Sc2CS (P3m1), -2.25% biaxial strain in the (0001) plane, other dimensions held by PET-OMat-S (machine-learned potential) -> strain energy Es 10.96 meV atom⁻¹, direction-averaged in-plane stress σip (positive for tension) -4.070 GPa
2H-GaSb by revPBE -> bulk modulus B0 42 GPa; vs experiment: GaSb (zincblende, F-43m): bulk modulus 56.9 GPa (elastic constants)
Sr2N (R-3m) by TPSS (remark: doubtful: it includes the strain energy of another functional's geometry) -> formation energy from the elements -0.59 eV atom⁻¹
WTiSi4 (Cmmm) by MACE-MPA-0 (machine-learned potential) (remark: without LO-TO splitting) -> ω_max(Γ) 398 1/cm
BaMgPCl (P4/nmm) by MACE-MPA-0 (machine-learned potential) -> lowest optical phonon frequency at Γ (imaginary shown as negative) 45.63 1/cm
rock-salt CdS (Fm-3m) by PBEsol -> calculated density 6.076 g/cm³, mean nearest-neighbour distance 2.703 angstrom, a-axis length 5.405 angstrom, mean S-site bond distance (CN = 6) 2.703 angstrom; vs experiment: a = 5.464 Å (powder); CdS (P63mc): density 4.9 g/cm³
SiAl7 (P4/mmm) by PBEsol -> bulk modulus B0 83 GPa
ordered Ge0.9Si0.1 (R3m), -0.5% biaxial strain in the (0001) plane by SevenNet-0 (machine-learned potential) -> volume 23.2 Å³/atom
Ba2ZrGeO6 (Amm2), on the lattice of Pb2ZrGeO6 by r2SCAN+rVV10 -> hole eff. mass (directional harmonic avg.) 1.769 m_0, Voigt–Reuss–Hill shear modulus 82.92 GPa, Hill-averaged Young's modulus 208.2 GPa, Hill-averaged Poisson ratio 0.256, polycrystalline longitudinal elastic wave velocity vl 6.202 km s⁻¹
TiBaO3 (Amm2), -0.8% uniaxial strain along [100] by PET-MAD-S 1.6 (machine-learned potential) -> volume 13.0 Å³/atom; vs experiment: unstrained TiBaO3 (Amm2): volume 12.87 Å³/atom (diffraction)
WP (P63mc) by SCAN (remark: doubtful) -> mean carrier speed at the Fermi energy 4.609 10⁵ m/s
AgHF2 (R-3m) by PBEsol -> static dielectric constant 7.2
TiO2 (Fd-3m), -2.4% biaxial strain in the (001) plane by GFN1-xTB (tight binding) -> strain energy Es 4.479 meV atom⁻¹, direction-averaged in-plane stress σip (positive for tension) -1.415 GPa
ordered Mg0.5Zn0.5Se0.5Te0.5 (Pmm2) by PET-OMat-S (machine-learned potential) -> volume 28.5 Å³/atom
Al3S4 (Fd-3m) by PBEsol -> formation energy from the elements -0.97 eV atom⁻¹
ScLuO3 (P3m1) by WC -> effective mass of electrons 0.96 m_0
SnInAgCu (P3m1), +3% biaxial strain in the (10-10) plane by PBEsol -> volume 21.3 Å³/atom
SnSi2O6 (C222), on the lattice of GeSi2O6 by PBEsol -> effective mass of electrons 0.62 m_0
PtAlMo6 (Pm-3) by PBEsol -> volume 15.1 Å³/atom
η-Hf3N2 by LDA (VWN)+SOC -> calculated electronic band gap 0.00 eV
SnO2 (P6222) by PBE -> formation energy from the elements -1.24 eV atom⁻¹; vs experiment: SnO2 (rutile, P42/mnm): formation enthalpy -138.8 kcal/mol
wurtzite ZnSe (P63mc) by MACE-MPA-0+D3(BJ) (machine-learned potential) -> Voigt–Reuss–Hill shear modulus 26.15 GPa, Hill-averaged Young's modulus 69.37 GPa, second-order elastic constant C11 101.3 GPa, second-order elastic constant C12 54.55 GPa, second-order elastic constant C13 40.05 GPa, second-order elastic constant C33 128.3 GPa; vs experiment: ZnSe (F-43m): shear modulus 29.1 GPa, Young's modulus 70 GPa
NbSc2SrO6 (Pmc21) by PBEsol -> DOS within ~0.4 eV of EF 0.176 states/eV per atom
AgNaCl2 (P4/mmm) by PBE -> effective mass of electrons 0.31 m_0